Calculated properties

Task: estimate the hybrid DFT (HSE06) result for BiOF (R-3m) (in the unit cell of ErOF).
Answer: computed band gap 3.92 eV
In experiments on unstrained BiOF (P4/nmm), the band gap is 3.6 eV (approximate value).

Task: estimate the DFT-PBEsol result for stannite-type Cu2CdSnSe4 (uniaxial [001] strain of +4.5%).
Answer: computed band gap 0.00 eV
Experiment gives unstrained Cu2CdSnSe4 (I-42m) a band gap of 0.89 eV.

Q: What does DFT-PBEsol give for α-PbO2-type MgH2 (initial space group Pca2_1)?
A: The computed direct band gap is 3.517 eV.

Q: What does hybrid DFT (HSE06) give for YCoIn5 (P4/mmm)?
A: The computed band gap is 0.00 eV.

Task: estimate the evGW0@r2SCAN result for Ag4Ge2S4TeSe (Cm).
Answer: computed band gap 1.45 eV

Q: What does DFT (r2SCAN) give for Al4NAs2Sb (I-4) (in the unit cell of Ga4NAs2Sb)?
A: The average nearest-neighbor distance is 2.186 Å and the avg. 1NN shell distance (Al site) is 1.975 Å.

Q: What does PBEsol+SOC give for LaCoP (I41md)?
A: The density of states within about 0.2 eV of the Fermi energy is 1.023 states/eV per atom.

Q: What does DFT (r2SCAN) give for Mn3HgTe4 (P1)?
A: The directionally averaged hole effective mass (harmonic mean) is 0.561 m₀ and the largest on-site spin moment is 4.502 μ_B.

Task: estimate the DD-RSH-CAM result for CuGaC4N4 (P-43m) (uniaxial [111] strain of +1.5%).
Answer: computed band gap 7.37 eV

Task: estimate the PBEsol+D3(BJ) result for Ba2Ga3Sn (Pmm2).
Answer: formation energy -0.59 eV atom⁻¹

Q: What does DFT (r2SCAN) give for SrMg2PtGa (I4mm)?
A: The cell volume per atom is 23.0 Å3/atom.

Q: What does DFT (r2SCAN) give for ordered Mg0.5Zn0.5O (P4/nmm) (under 2 GPa)?
A: The cell volume per atom is 9.4 Å3/atom.

Q: What does vdW-DF2 give for CaY2S3O (Cm)?
A: The formation energy is -2.72 eV atom⁻¹.

Q: What does hybrid DFT (HSE06) give for GeC2N4 (Pn-3m)?
A: The cell volume per atom is 22.9 Å3/atom.

Q: What does hybrid DFT (HSE06) give for SrCa2TeO6 (R-3)?
A: The bulk modulus B_0 is 107 GPa.

Task: estimate the DFT (r2SCAN) result for IrAg2Cu3 (P2/m).
Answer: density of states within about 0.2 eV of the Fermi energy 0.572 states/eV per atom

Q: What does SevenNet-l3i5 (machine-learned potential) give for SrAuAs (P-6m2) (remark: without LO-TO splitting)?
A: The highest optical phonon frequency at Γ is 151 1/cm.

Task: estimate the DFT (LDA) result for TaOBr2I (C2/m) (remark: doubtful: it includes the strain energy of another functional's geometry).
Answer: formation energy -1.70 eV atom⁻¹

Task: estimate the DFT-PBEsol result for BaMoO4 (P2_1/m).
Answer: long-wavelength refractive index n_∞ averaged over polarisation directions 1.891

Task: estimate the DFT-PBEsol result for K3Ta2BiO9 (P-3m1).
Answer: elastic stiffness c33 281.2 GPa, elastic stiffness c44 133.4 GPa, Voigt-Reuss-Hill Poisson ratio ν_VRH 0.233, polycrystalline longitudinal elastic wave velocity v_l 6.714 km/s, v_t (polycrystal) 3.962 km/s and elastic Debye temperature θ_D 553.0 K

Q: What does DFT (r2SCAN) give for AlBN2 (R3m) (-1.5% uniaxial strain along [0001])?
A: The lowest zone-center optical phonon frequency (negative if imaginary) is 167.2 1/cm, the mean phonon thermal conductivity κ_ph at a temperature of 300 K is 32.44 W/m-K, the basal-plane (⊥ c) lattice thermal conductivity at room temperature is 32.41 W/m-K and the directionally averaged lattice thermal conductivity at room temperature without isotope scattering is 32.96 W/m-K.

Q: What does DFT-PBEsol give for ZrNb3C3 (R3m) (at 1.5 GPa) (remark: without LO-TO splitting)?
A: The highest optical phonon frequency at Γ is 672 1/cm.

Q: What does PET-OMat-S (machine-learned potential) give for SrPtAs (P63/mmc)?
A: The formation energy is -1.00 eV atom⁻¹.

Task: estimate the DFT (LDA) result for Hf3Rh (Fm-3m).
Answer: density of states within about 0.2 eV of the Fermi energy 1.196 states/eV per atom and ⟨v_F⟩ 3.968 10⁵ m/s

Q: What does PET-MAD-S 1.6 (machine-learned potential) give for In3Al2Sb2As3 (R3m)?
A: The cell volume per atom is 28.7 Å3/atom.

Task: estimate the evGW@r2SCAN result for Na2YBiTe4 (P2/m) (-1% equibiaxial strain in (100)).
Answer: computed band gap 2.29 eV

Q: What does hybrid DFT (HSE06) give for Nb2TiSiC4 (P3m1) ([1-100]–[0001] shear strain: +1.5%) (remark: doubtful: the k-mesh, or the interpolation on it, may be too coarse)?
A: The density of states within about 0.2 eV of the Fermi energy is 0.327 states/eV per atom.

Q: What does PBEsol+D3 give for BaSrAgBi (F-43m) (remark: without LO-TO splitting)?
A: The highest optical phonon frequency at Γ is 102 1/cm.

Task: estimate the PET-OMat-S (machine-learned potential) result for ScTiMn4 (F-43m) (-1% equibiaxial strain in (111)).
Answer: lowest zone-center optical phonon frequency (negative if imaginary) 167.8 1/cm

Task: estimate the MACE-MPA-0 (machine-learned potential) result for MnO2 (Pnnm) (at 4.5 GPa) (remark: doubtful).
Answer: cell volume per atom 9.5 Å3/atom
As measured, MnO2 (P42/mnm) at ambient pressure has a volume of 9.26 Å³/atom (diffraction).

Task: estimate the DFT (r2SCAN) result for Sr2PbGe3Sb3As (Cm) (remark: doubtful: the gap is so narrow that the bands may be inverted).
Answer: m_e* 0.16 m₀

Task: estimate the AFQMC result for zinc-blende SrO.
Answer: cell volume per atom 21.7 Å3/atom
In the lab, SrO (Fm-3m) shows a volume of 14.99 Å³/atom (diffraction).